| Compound | Symmetry | System | Functional | Remark | Result | expt. |
|---|---|---|---|---|---|---|
| bcc Fe | Im-3m | - | MEAM (force field) | - | average volume per atom 11.7 Å^3/atom | volume 11.77 Å³/atom (300 K, diffraction) |
| monoclinic Fe6CoNiB8 | C2 | - | MACE-MPA-0 (machine-learned potential) | - | B_0 249 GPa | - |
| LaPd2Zn | P63/mmc | - | MACE-MPA-0 (machine-learned potential) | - | second-order elastic constant C44 25.98 GPa; Poisson's ratio ν_H in the Hill approximation 0.329; longitudinal acoustic velocity (polycrystalline average) 3.700 km s⁻¹; transverse acoustic velocity v_T in polycrystalline form 1.867 km s⁻¹; θ_D from elastic constants 226.4 K | - |
| trigonal CdHgSe2(11-20) | P3m1 | 8.7 Å thick film | DFT (PBEsol) | - | surface energy per unit area 0.23 J/m² | - |
| monoclinic BiSb5Se2Te7 | Cm | nanosheet, thickness of 2 layers | r2SCAN+D3(BJ) | - | average nearest-neighbor distance ⟨d_NN⟩ 2.958 Å; vertical distance between the top and bottom atoms 17.80 Å; average interlayer spacing 10.31 Å | - |
| rhombohedral NiO | R-3m | neutral hydrogen at an interstitial site (H_{i}), 28 atoms per supercell | DFT (PBEsol) | doubtful: the moment doesn't fit the electron count, so bands are partly filled on this k-mesh | theoretical widest band gap in the vicinity of the Fermi level 0.497 eV; theoretical energy separation between the highest filled and lowest empty states 0.000 eV | undoped NiO (R-3m): band gap 4.0 eV (powder, O K-edge x-ray emission and absorption) |
| wurtzite BP(10-10) | - | 16.5 Å thick film | PBE+D4 | - | IP 5.00 eV | - |
| SnSiO4 | C2221 | - | MACE-MPA-0 (machine-learned potential) | - | average volume per atom 17.9 Å^3/atom | - |
| tetragonal Al2GaAs3(100) | I-4m2 | 8.0 Å thick film | TPSS | - | IP 5.28 eV | - |
| monoclinic BiSbS3 | Cm | - | HSE06@PBE | - | theoretical VBM–CBM gap 1.52 eV | - |
| tetragonal Ti2CO2 | I-4m2 | nanosheet, thickness of 3 layers | optB88-vdW | - | cleavage energy E_cl 0.56 J/m² | - |
| Ti4Si3Ge | Fmmm | Zr substituting for Ti (site 2 of 2), 1 in 16 | DFT (r2SCAN) | - | ΔE_sub 0.13 eV | - |
| monoclinic MgGeO3 | C2/m | - | rigid-ion Morse (force field) | - | isotropic shear modulus μ (Hill approximation) 66.72 GPa; Young's modulus (Voigt–Reuss–Hill average) 169.7 GPa | - |
| rhombohedral LuYPCl(11-20) | R3m | 7.8 Å thick film | PET-OMAD-S (machine-learned potential) | - | surface energy per unit area 0.93 J/m² | - |
| rhombohedral GaAlO3(10-11) | R-3 | 12.1 Å thick film | HSE06@PBE | - | theoretical VBM–CBM gap 4.54 eV | GaAlO3 (alloy, R-3c): band gap 6.45 eV (film, XPS energy-loss onset) |
| alpha-BeCl2 | - | tellurium-for-chlorine substitution (Te_{Cl}), dopant: Te, 25% | rev-vdW-DF2 | - | net spin magnetisation per cell 1 Bohr magnetons; largest local magnetic moment (spin contribution) 0.455 Bohr magnetons | - |